Calculated properties

compound	symmetry	system	method	remark	computed VBM–CBM gap [eV]	experimental value
Ba2ZnAl2	Immm	(010) surface, 10.3 Å film	hybrid DFT (HSE06)	-	0.00	-
Rb2AuCuTe2	-	film with its surfaces parallel to the (100) planes, ca. 8 Å thick, in the ordered crystal's own setting, outermost Rb sites occupied by Cs	DFT (LDA)	-	1.26	-
orthorhombic Au6Cu5	Immm, no. 71	(001) face, 5.9 Å thick layer	hybrid DFT (HSE06)	-	0.00	-
tetragonal AgSbS2	P4mm, no. 99	(100) face, 8.2 Å thick layer	DFT (r2SCAN)	-	0.55	bulk AgSbS2 (phase not stated): band gap = 1.73 eV
CoSn	Pm-3m	-	DFT (r2SCAN)	-	0.00	CoSn (P6/mmm): band gap = 0 eV (metallic, no gap)
monoclinic TiS2	C2/m, no. 12	2D slab, 4L	DFT (r2SCAN)	doubtful: the gap is so narrow that the bands may be crossed or inverted	0.14	TiS2 (P-3m1): band gap = 1.0 eV (film, 1 layer, ARPES)
trigonal MgAu2AgAl2	P-3m1, no. 164	-	hybrid DFT (HSE06)	-	0.00	-
pyroxene-type BiGaO3	-	(001) face, 9.9 Å thick layer	DFT-PBEsol	-	1.82	-